Calculated properties

With r2SCAN, we obtain for Ti2CN [P4/mmm] a calculated band gap of 0.00 eV. Calculations on ScIrMo2O8 [C2/m] with r2SCAN+U (remark: without spin-orbit coupling) yield a calculated band gap of 0.22 eV. With DD-r2SCANH with spin-orbit coupling, we obtain for ZrSF2 [Pmma] a calculated band gap of 2.88 eV. With HSE06, we obtain for Cd2Nb2O7 [I-42d] a calculated band gap of 3.57 eV. Calculations on wurtzite-derived BeSiN2 with an optimally tuned hybrid yield a calculated band gap of 7.37 eV. Calculations on pyrochlore Nd2Ir2O7 with PBEsol (remark: 4f levels left out) yield a calculated band gap of 0.00 eV. Experimentally, it has a band gap of 0.04 eV (pyrochlore, 5 K, optical conductivity). With HSEsol, we obtain for Ca3(PO4)2 [R-3m] a calculated band gap of 7.48 eV. Calculations on Sr4Ga6O12(O2) [R3] with HSE06 yield a calculated band gap of 4.07 eV. With HSE06+D3, we obtain for CdGa2SnAs4 [I-42m] a calculated band gap of 0.80 eV. Calculations on Sc7PbB12Bi [Pmm2] with r2SCAN+rVV10 yield a calculated band gap of 0.00 eV. With HSE06, we obtain for PdPt3Sn4S4 [Pca21] a calculated band gap of 0.83 eV. Calculations on MgAg7BeIn23As16Se16 [P1] with HSEsol yield a calculated band gap of 0.58 eV.